KSrP (space group P4/nmm)
functional: PET-OMAD-S+D3(BJ) (machine-learned potential)
incompressibility: 22 GPa

tetragonal BaAuSn3 (space group I4mm, #107)
functional: PBEsol
near-Fermi-level density of states (DOS, window half-width ≈ 0.2 eV): 0.265 states/eV per atom

monoclinic ordered CuSbSe0.75S0.25Te (space group Pm, #6), -1% isotropic strain within the (001) plane
functional: r²SCAN+D3(BJ)
longest Te bond length in the first coordination shell: 2.620 Å
out-of-plane strain normal to (001): 0.862 %

scheelite-type CaMoO4 (space group I41/a, #88)
functional: HSE06
volume per atom: 13 Å^3/atom
experimental value: volume 12.99 Å³/atom (298 K, diffraction)

Zr7W6O30 (space group P3)
functional: BLYP
volume per atom: 15 Å^3/atom

rhombohedral ordered Sn0.5Si0.5Pb6 (space group R3m, #160)
functional: r2SCAN
crystallographic density D_x: 7.851 g/cm3
mean NN distance: 2.920 Å
unit-cell parameter a: 4.813 Å
lattice constant c: 83.30 Å
Pb-site bond length averaged over the 4 nearest neighbours: 2.971 Å

orthorhombic H4CuO2Cl2 (space group Pmna, #53)
functional: LDA+U
remark: doubtful
hole eff. mass (directional harmonic avg.): 1.148 m0

monoclinic Mg2Ta3O8 (space group C2/m, #12)
functional: MACE-MPA-0 (machine-learned potential)
volume per atom: 12 Å^3/atom

cubic SeO2 (space group Fm-3m, #225)
functional: rev-vdW-DF2
remark: doubtful
energy per atom referenced to the P1 structure: 507.1 meV per atom

monoclinic ordered BiSbTe1.5S1.5 (space group Pm, #6)
functional: HSE06+D3
crystallographic density D_x: 6.316 g/cm3
mean NN distance: 2.749 Å
unit-cell parameter a: 7.099 Å
length of lattice vector b: 4.109 Å
lattice constant c: 10.39 Å
β angle of the conventional unit cell: 98.55 °

tetragonal CrAg3 (space group I4/mmm, #139)
functional: PBEsol+SOC
total magnetic moment per atom: 0.0 μ_B/atom

NiGeO2 (space group P4/nmm)
functional: PBEsol+DMFT
maximum long-time d-shell magnetic moment in the paramagnetic phase: 1.820 μ_B
maximum instantaneous local moment of a d shell: 1.871 μ_B

full-Heusler HfNi2Sn (space group Fm-3m)
functional: HSE06
near-Fermi-level density of states (DOS, window half-width ≈ 0.2 eV): 0.335 states/eV per atom
mean Fermi velocity ⟨v_F⟩: 5.466 10⁵ m/s
G_Hill: 62.38 GPa
aggregate Young's modulus Y (VRH): 166.4 GPa
elastic stiffness c11: 216.6 GPa
elastic stiffness c12: 142.1 GPa

tetragonal Ni7Ga (space group I4/mmm, #139), in the Fe7Ga lattice
functional: PBEsol
mean NN distance: 2.422 Å
Ni-site bond distance averaged over the first neighbor shell: 2.556 Å

chalcopyrite ZnGeAs2 (space group I-42d), at 1 GPa
functional: LDA
computed electronic band gap: 0.3 eV
experimental value: ZnGeAs2 (chalcopyrite, I-42d) at ambient pressure: band gap 1.15 eV (300 K)

tetragonal W2CoPt9 (space group P4/mmm, #123)
functional: PET-OMat-S (machine-learned potential)
elastic stiffness c44: 113.7 GPa
Hill-averaged Poisson ratio: 0.336
longitudinal sound speed in the polycrystalline material: 4.243 km s⁻¹
transverse elastic wave velocity in the polycrystal: 2.111 km s⁻¹
Θ_D (elastic): 284.1 K

cubic HgIn2O4 (space group Fd-3m, #227)
functional: BEEF-vdW
ΔH_f: -1.2 eV atom⁻¹

rhombohedral Mg5HgSSe5 (space group R3, #146)
functional: PBEsol
hole eff. mass (directional harmonic avg.): 0.469 m0

Zr4GaB (space group P4/mcc)
functional: PBEsol
volume per atom: 18 Å^3/atom

orthorhombic SiO2 (space group P212121, #19)
functional: r2SCAN
unit-cell parameter a: 6.934 Å
length of lattice vector b: 7.056 Å
lattice constant c: 7.057 Å
crystallographic density D_x: 2.312 g/cm3
mean NN distance: 1.612 Å
minimum distance from Si to its nearest neighbors: 1.612 Å
experimental value: SiO2 (phase not stated): density 2.6 g/cm³ (298 K)

tetragonal ordered Cd0.5Mg0.5S0.5Te0.5 (space group I-4m2, #119), 2 GPa
functional: r2SCAN
volume per atom: 23 Å^3/atom

hexagonal Hf6RhGa2 (space group P-62m, #189)
functional: PBEsol
near-Fermi-level density of states (DOS, window half-width ≈ 0.2 eV): 0.993 states/eV per atom

trigonal Hg3RbK2Bi2 (space group P3m1, #156)
functional: HSE06
computed electronic band gap: 0.0 eV

InGa2Al2P5 (space group I-4m2), -4.5% biaxial strain in the (001) plane
functional: PBEsol
minimum optical phonon frequency ω_min at the Γ point (imaginary modes negative): 57.66 1/cm
average ε_∞: 9.849
polarization-averaged long-wavelength refractive index: 3.138

Cd2LaNi (space group Cmcm)
functional: PET-OMat-S (machine-learned potential)
volume per atom: 22 Å^3/atom

super-tetragonal BiFeO3, uniaxially strained by +1.2% along [110]
functional: r²SCAN+rVV10
average transverse strain: -0.427 %

orthorhombic PbZnSe2 (space group Pmmn, #59)
functional: LDA
incompressibility: 45 GPa

rhombohedral GaBN2 (space group R3m, #160)
functional: PET-OMAD-S (machine-learned potential)
incompressibility: 242 GPa

Mn3Ir2PdNi6 (space group Pmm2)
functional: PET-OMat-S (machine-learned potential)
remark: without LO-TO splitting
ω_max(Γ): 262 1/cm

rhombohedral ordered ZnSe0.8Te0.2 (space group R3m, #160)
functional: PBEsol
volume per atom: 23 Å^3/atom

tetragonal SrIrNiBiSb (space group P4/nmm, #129)
functional: SG4
near-Fermi-level density of states (DOS, window half-width ≈ 0.2 eV): 0.730 states/eV per atom

Sr4NbSb3O14 (space group Cm)
functional: r2SCAN
computed lowest direct bandgap: 1.398 eV